Computed values

Q: What does MACE-MPA-0 (machine-learned potential) give for GdLaO3 (P3m1)?
A: The cell volume per atom is 15.5 Å³ per atom.

Q: What does MACE-MPA-0 (machine-learned potential) give for monoclinic HfVZr2S8 (C2/m)?
A: The cell volume per atom is 22.4 Å³ per atom.

As measured, TiTe2 (P-3m1) has a volume of 26.76 Å³/atom (diffraction).
Q: What does DFT (r2SCAN) give for cubic TiTe2 (Pa-3)?
A: The cell volume per atom is 27.7 Å³ per atom.

Measurements on unstrained NaH2As3O9 (P-1) find a volume of 11.56 Å³/atom (diffraction).
Q: What does DFT (PBEsol) give for triclinic NaH2As3O9 (P-1) (+0.5% biaxial strain in the (001) plane)?
A: The cell volume per atom is 11.8 Å³ per atom.

Q: What does rVV10 give for monoclinic MoPtSe4 (P2/m)?
A: The cell volume per atom is 22.4 Å³ per atom.

Q: What does DFT (PBE) give for orthorhombic GaAl2As3 (Cmcm) (at 2 GPa)?
A: The cell volume per atom is 22.2 Å³ per atom.

Q: What does PET-OMat-S (machine-learned potential) give for FeCoB2 (I-4m2) (-0.5% uniaxial strain along [100])?
A: The cell volume per atom is 7.9 Å³ per atom.

Task: estimate the PET-OMat-S (machine-learned potential) result for orthorhombic GeScBiTe4 (F222).
Answer: cell volume per atom 32.2 Å³ per atom

Task: estimate the revPBE result for cubic W3Ru (Pm-3n).
Answer: cell volume per atom 15.9 Å³ per atom

When NiGe (Pnma) is measured, the volume is 13.40 Å³/atom (diffraction).
Q: What does PET-OMat-S (machine-learned potential) give for NiGe (F-43m)?
A: The cell volume per atom is 18.8 Å³ per atom.

Q: What does PET-OMat-S (machine-learned potential) give for cubic perovskite KNiF3 (Pm-3m) (-1.2% uniaxial strain along [110])?
A: The cell volume per atom is 13.4 Å³ per atom.

Q: What does DFT (PBE) give for orthorhombic ordered Ge0.25Si0.75 (Fmm2) (-2% biaxial strain in the (100) plane)?
A: The cell volume per atom is 21.8 Å³ per atom.

Q: What does rVV10 give for hexagonal ordered W0.5Mo0.5PCl (P-6m2)?
A: The cell volume per atom is 18.5 Å³ per atom.

In the lab, V3Ge (Pm-3n) shows a volume of 13.55 Å³/atom (diffraction).
Q: What does DFT (r2SCAN) give for V3Ge (P63/mmc)?
A: The cell volume per atom is 13.5 Å³ per atom.

Task: estimate the r²SCAN+D4 result for Ga3Al2As4Bi (R3m).
Answer: cell volume per atom 24.2 Å³ per atom

Q: What does rigid-ion Morse (force field) give for hexagonal ordered Ge0.5Si0.5O2 (P63) (-3% biaxial strain in the (0001) plane)?
A: The cell volume per atom is 17.9 Å³ per atom.